Task: estimate the r2SCAN+D3(BJ) result for perovskite MgGeO3 (Pnma).
Answer: crystallographic density D$_x$ 5.299 g cm⁻³, avg. NN distance r$_{NN}$ 1.915 Å, cell length a 5.118 Å, b-axis lattice constant 7.207 Å, unit-cell parameter c 4.926 Å and shortest interatomic distance involving Mg 2.023 Å
Measurements on MgGeO3 (ilmenite, R-3) find a density of 4.97 g/cm³.

Q: What does HSE06 give for LuCuCoP2 (I-4m2) (remark: doubtful: it includes the strain energy of another functional's geometry)?
A: The E$_{form}$ is -0.7 eV/atom.

Task: estimate the PET-OMAD-S (machine-learned potential) result for HfPbO$_3$ (I4/mcm).
Answer: cell volume per atom 14 Å³/atom
In experiments on HfPbO3 (Pbam), the volume is 14.12 Å³/atom (diffraction).

Q: What does PBEsol give for MnFe2Al (F-43m) (remark: not the ground state)?
A: The N(E) within ~0.2 eV of E$_F$ is 1.091 states/eV per atom, the Fermi-surface average of v$_F$ is 1.812 10⁵ m/s, the degree of spin polarisation around E$_F$ is -37.83 %, the Hill shear modulus is 45.70 GPa, the VRH-averaged elastic modulus E is 123.2 GPa and the elastic tensor component C$_{11}$ is 141.3 GPa.